Calculated properties

Calculations on Na2InGaSe4 [I-4] (at 1.5 GPa) with PBE0-1/3 yield a lowest zone-center optical phonon frequency (negative if imaginary) of 54.17 1/cm.
Calculations on triclinic TlIn₃H₄O₄ [P1] with GGA-PBEsol (remark: doubtful: it includes the strain energy of another functional's geometry) yield an enthalpy of formation of -0.62 eV per atom.
Calculations on orthorhombic VW₃CN₃ [Pmm2] with HSE yield an atomic volume of 9.7 A^3/atom.
Calculations on orthorhombic Mg₃Hf₂TiIr₃Al₃ [Imm2] (+1.5% biaxial strain in the (001) plane) with r²SCAN yield a low-frequency dielectric constant of 35.9.
Calculations on wolframite-type NiMoO4 [P2/c] (-1% biaxial strain in the (001) plane) with GGA-PBEsol (remark: not the ground state; without LO-TO splitting) yield a highest optical phonon frequency at Γ of 786 1/cm. Experiment gives unstrained NiMoO4 (P2/c) a highest zone-centre phonon of 852 cm⁻¹ (polycrystal, 295 K, Raman spectroscopy).
With DD-r2SCANH, we obtain for YAgSSe [Cmm2] a calculated minimum direct band gap of 2.119 eV.
Calculations on tetragonal In₂Ga₂AlAs₅ [I-4m2] with r²SCAN yield an enthalpy of formation of -0.45 eV per atom.
Calculations on monoclinic CsCu₂Cl₂I [P2₁/m] with HSE yield a calculated E_g of 3.48 eV.
With MS2, we obtain for trigonal Cd₂MnCl₆ [P-31m] (remark: doubtful: it includes the strain energy of another functional's geometry) an enthalpy of formation of -1.18 eV per atom.
With rev-vdW-DF2, we obtain for tetragonal Rb₂CdF₂I₂ [I4/mmm] (-1% biaxial strain in the (001) plane) an atomic volume of 28.5 A^3/atom.
With PET-OMAD-S (machine-learned potential), we obtain for tetragonal VRu₂Zn [P4/mmm] a lowest zone-center optical phonon frequency (negative if imaginary) of 138.3 1/cm.
With r²SCAN, we obtain for rhombohedral In₂GaAl₂N₅ [R3m] a lowest zone-center optical phonon frequency (negative if imaginary) of 61.40 1/cm, a mean phonon thermal conductivity κ_ph at a temperature of 300 K of 62.46 W/(m K), a κ_ph(300 K) perpendicular to the c axis of 79.00 W/(m K) and an average κ_L at 300 K (isotopically pure) of 64.38 W/(m K).
Calculations on orthorhombic Nb₂PtPd₃ [Pmm2] with r²SCAN (remark: without LO-TO splitting) yield a highest optical phonon frequency at Γ of 207 1/cm.
With LAK, we obtain for V2Al3 [P4/m] a D(E) averaged from about 0.2 eV below to about 0.2 eV above E_F of 0.590 states/eV per atom.
Calculations on Hf2InN [P63/mmc] (+1% biaxial strain in the (11-20) plane) with PET-MAD-S 1.6 (machine-learned potential) yield a lowest zone-center optical phonon frequency (negative if imaginary) of 43.63 1/cm.
Calculations on monoclinic GaAl₃As₃Sb [Cm] (-0.5% biaxial strain in the (100) plane) with r²SCAN yield an atomic volume of 24.1 A^3/atom.